Calculated properties

With r²SCAN+rVV10, we obtain for ZnSiO3 [No. 127] a magnetic moment of 0.00 Bohr magnetons per atom.

Calculations on Ga3PtTe [No. 166] with r²SCAN+D4 yield a compression modulus of 48 GPa.

With r²SCAN, we obtain for the (101) surface of ordered In0.5Al0.5Cl2 [No. 62] (remark: perhaps lowered by a distortion) a surface energy σ of 0.08 J m-2.

Calculations on LuScCl6 [R-3] with HSE06 yield a computed minimum direct band gap of 5.19 eV.

With r²SCAN, we obtain for Ni4GdBaSi4 [No. 123] a magnetic moment of 0.00 Bohr magnetons per atom.

With r²SCAN, we obtain for Mg3In2Si3O12 [P21/c] a magnetic moment of 0.00 Bohr magnetons per atom.

Calculations on V2O5 [No. 85] with r²SCAN+D4 yield a cell volume per atom of 12.3 Å³ per atom. Experiment gives V2O5 (Pmmn) a volume of 12.91 Å³/atom (diffraction).

With r²SCAN+rVV10, we obtain for ErTbBr3 [No. 55] a compression modulus of 15 GPa.